Computed values

Task: estimate the DFT-HSE06 result for the (11-20) surface of CsMoTeO6 (P312) (8.0 Å film) (remark: doubtful: it includes the strain energy of another functional's geometry).
Answer: specific surface energy 0.20 J/m2

Task: estimate the DFT-HSE06 result for the (100) surface plane of Ir3Co (#44) (6.7 Å slab) (remark: doubtful: it includes the strain energy of another functional's geometry).
Answer: specific surface energy 3.00 J/m2

Task: estimate the DFT-HSE06 result for AlPS3Se (#1).
Answer: unit-cell edge length a 5.679 angstrom, b-axis lattice constant 5.794 angstrom and cell parameter along the c axis 5.926 angstrom

Task: estimate the DFT-PBEsol result for Ir substituting for Cd in Cu2CdSnTe4 (I-42m) (1 in 4).
Answer: substitution energy 1.89 eV

Task: estimate the BLYP result for TaPtSi (#62).
Answer: density of states within about 0.4 eV of the Fermi energy 0.519 states/eV per atom

Task: estimate the DFT-r2SCAN result for the (010) surface plane of CdZn2O3 (#9) (10.1 Å slab).
Answer: EA 4.70 eV

Q: What does DFT-r2SCAN give for a neutral Al antisite on the Ag site in Mg3Ag2Al7 (#166) (48 atoms/cell) (remark: doubtful: a label or description may not fit the structure that was computed)?
A: The average displacement of first-nearest-neighbor atoms away from the defect site is 0.033 angstrom.

Q: What does DFT-r2SCAN give for Co-site Al in Heusler Co2MnGa (#225) (1-in-16 replacement)?
A: The density of states within about 0.4 eV of the Fermi energy is 0.608 states/eV per atom, the degree of spin polarisation around EF is 10.84 %, the total spin moment per cell is 37.07 μ_B and the highest spin magnetic moment among all atomic sites is 3.085 μ_B.

Task: estimate the DFT-PBEsol result for Ru2CoCu (#187).
Answer: polycrystalline longitudinal elastic wave velocity vl 6.060 km/s, speed of sound (shear waves, polycrystal) 3.131 km/s and θD from the mean sound velocity 452.6 K

Task: estimate the DFT-r2SCAN result for SrNi4O8 (R-3m).
Answer: density of states within about 0.4 eV of the Fermi energy 0.353 states/eV per atom, degree of spin polarisation around EF 12.96 % and highest spin magnetic moment among all atomic sites 1.670 μ_B

Q: What does DFT (LDA) give for Br substituting for S (site 4 of 4) in ZrMoS4 (P-3m1) (1 in 32)?
A: The density of states within about 0.4 eV of the Fermi energy is 0.325 states/eV per atom.

Q: What does optB88-vdW give for an ultrathin sheet of HfPt4S4Se6 (#8) (2-layer slab) (remark: doubtful)?
A: The ionization energy is 5.38 eV.

Q: What does AM05 give for a neutral O interstitial in CaAg2Cu9 (C2/m) (36-atom cell)?
A: The density of states within about 0.4 eV of the Fermi energy is 0.303 states/eV per atom.

Q: What does DFT-PBEsol give for a neutral Sb vacancy defect in pyrochlore Ca2Sb2O7 (44 atoms/cell)?
A: The total spin moment per cell is 5 μ_B and the highest spin magnetic moment among all atomic sites is 0.446 μ_B.

Q: What does PBEsol+SOC give for O-site C (site 1 of 4) in CaGa4O7 (#15) (1-in-14 replacement)?
A: The total spin moment per cell is 2 μ_B, the highest spin magnetic moment among all atomic sites is 0.772 μ_B and the largest orbital moment magnitude on any atom is 0.002 μ_B.

Q: What does DFT-HSE06 give for Ba7Sb4O (#12)?
A: The calculated largest gap near EF is 1.611 eV and the calculated energy of the lowest unoccupied state relative to the highest occupied state is 1.611 eV.

Task: estimate the mBEEF result for Sr2Ag4ZnAl3 (#115).
Answer: density of states within about 0.4 eV of the Fermi energy 0.519 states/eV per atom

Task: estimate the DFT-HSE06 result for Zn-site Hg (next to 2 Se and 2 Te) in Zn4SSe2Te (#38) (1-in-16 replacement) (remark: doubtful: it includes the strain energy of another functional's geometry).
Answer: substitution energy 1.30 eV

Task: estimate the DFT-PBEsol result for the (101) surface plane of RhCoP (#129) (9.0 Å slab).
Answer: total magnetic moment per atom 0.14 μB per atom

Q: What does PBEsol+D3(BJ) give for the (11-20) surface plane of Zn5SSe3Te (#160) (6.0 Å slab)?
A: The calculated direct gap Eg,dir is 2.160 eV.

Task: estimate the DFT-r2SCAN result for the (100) surface plane of Y4ZnGa3 (#44) (7.9 Å slab).
Answer: density of states within about 0.2 eV of the Fermi energy 0.698 states/eV per atom

Q: What does DFT-r2SCAN give for the (100) surface plane of Cd6SSe4Te (#5) (6.5 Å slab)?
A: The ionization energy is 5.81 eV.

Q: What does DFT-HSE06 give for In3PAs2 (#164)?
A: The calculated band gap Eg is 0.00 eV.
Experimentally, In3PAs2 (alloy, F-43m) has a band gap of 0.7 eV (0 K, transmission edge and photoluminescence).

Task: estimate the DFT-HSE06 result for Al-site Ga in Sc9ZrAl2 (#123) (1-in-4 replacement).
Answer: density of states within about 0.4 eV of the Fermi energy 0.938 states/eV per atom